Calculations on ordered Zr0.5Ti2.5GaC in Amm2 with r²SCAN+D3(BJ)-ATM yield an average volume per atom of 14.5 Å³ per atom. Calculations on Nb6Mo6Pb2SiGe in R3 with PBEsol yield an average volume per atom of 16.6 Å³ per atom. With vdW-DF-cx, we obtain for barium platinate (BaPtO3) in C2/m an average volume per atom of 15.3 Å³ per atom. Calculations on SnZnSSe in R3m with LDA yield an average volume per atom of 24.3 Å³ per atom. With r2SCAN, we obtain for CaCd3Zn2N2As2 in Pm an average volume per atom of 18.2 Å³ per atom. Calculations on BaPtAuBiSb in P21/m with SevenNet-l3i5 (machine-learned potential) yield an average volume per atom of 27.3 Å³ per atom. With PET-MAD-S 1.6 (machine-learned potential), we obtain for Be3ZnSeTe3 in Pmm2 an average volume per atom of 22.6 Å³ per atom. Calculations on In3NSb2 in I-4m2 with r²SCAN+D3(BJ)-ATM yield an average volume per atom of 27.0 Å³ per atom. With r2SCAN, we obtain for wurtzite mercury sulfide in P63mc an average volume per atom of 26.2 Å³ per atom. As measured, HgS (F-43m) has a volume of 25.05 Å³/atom (diffraction). Calculations on Rb5CuBiSb in R3m with PET-OMat-S+D3(BJ) (machine-learned potential) yield an average volume per atom of 39.7 Å³ per atom. With MACE-MPA-0+D3(BJ) (machine-learned potential), we obtain for ZrSn3S7Se in Pm an average volume per atom of 22.6 Å³ per atom. With r²SCAN+D3(BJ), we obtain for ZrSOI2 in P-1 an average volume per atom of 28.4 Å³ per atom. With r2SCAN, we obtain for Ni3AuIn8 in Ibam an average volume per atom of 19.3 Å³ per atom. Calculations on GaAlNAs in P2221 with PET-OMAD-S (machine-learned potential) yield an average volume per atom of 16.1 Å³ per atom. With PET-MAD-S 1.6 (machine-learned potential), we obtain for Zn2Cu2Sn3SiP8 in C2 an average volume per atom of 21.0 Å³ per atom. With PBEsol, we obtain for Cu8Se in I4/mmm an average volume per atom of 12.1 Å³ per atom. With PBEsol, we obtain for Sr2CdSb2 in Cmc21 an average volume per atom of 32.6 Å³ per atom. With PET-MAD-S 1.6 (machine-learned potential), we obtain for BaScAuS3 in Cmcm an average volume per atom of 22.7 Å³ per atom. Calculations on ZnInPS in Cm with PET-MAD-S 1.6+D3(BJ) (machine-learned potential) yield an average volume per atom of 22.6 Å³ per atom. With BEEF-vdW, we obtain for LaCdIn2Al4 in P4/mmm an average volume per atom of 24.1 Å³ per atom. Calculations on face-centered cubic gold with r2SCAN yield an average volume per atom of 17.5 Å³ per atom. In the lab, it shows a volume of 16.96 Å³/atom (diffraction). Calculations on CuHgSI in Pna21 with PBEsol yield an average volume per atom of 25.4 Å³ per atom. In the lab, CuHgSI (Pna21) shows a volume of 26.11 Å³/atom (diffraction). Calculations on Mo2P3 in C2/m with r2SCAN yield an average volume per atom of 15.5 Å³ per atom. Calculations on NiCu3 in Pmmn with PBEsol yield an average volume per atom of 11.0 Å³ per atom.